DFT results

Ba<sub>2</sub>Nb<sub>2</sub>O<sub>7</sub> (C2/m, monoclinic), at 8 GPa | AM05 | theoretical band gap 3.3 eV
RbPN<sub>2</sub> (Fd-3m, cubic) | PBEsol0 | theoretical band gap 5.0 eV
Pd<sub>2</sub>PtTe<sub>3</sub>Se<sub>3</sub> (R3, rhombohedral) | rev-vdW-DF2 | theoretical band gap 0.0 eV
MgGeN<sub>2</sub> (P3m1, trigonal), -1% uniaxial strain parallel to [0001] | DFT-HSE06 | theoretical band gap 1.5 eV; vs measured: MgGeN2 (Pna21): band gap 4.28 eV (film, optical transmittance)
Ba<sub>2</sub>CrNbS<sub>5</sub>O (I4mm, tetragonal) | DFT-HSE06 (remark: not the ground state; doubtful: it relaxed to a cell whose proportions differ from the given one's by over 8%) | theoretical band gap 0.5 eV
Rb2AuI (Cmcm) | AM05 | theoretical band gap 0.8 eV
CoSbS4 (C2/m), on the lattice of CoAsS4 | rVV10 | theoretical band gap 0.3 eV
LiFeF<sub>4</sub> (Cmmm, orthorhombic) | WC | theoretical band gap 0.8 eV
Sn2Ge2SSe3 (R3m), +1.5% uniaxial strain along [11-20] | TPSSh | theoretical band gap 0.5 eV
Hf3S3Se2Te (R3) | rVV10 | theoretical band gap 0.4 eV
InBP<sub>2</sub> (Pmc2<sub>1</sub>, orthorhombic) | M06-2X | theoretical band gap 3.0 eV
InNbO4 (Cmcm) | DFT-HSE06 | theoretical band gap 4.9 eV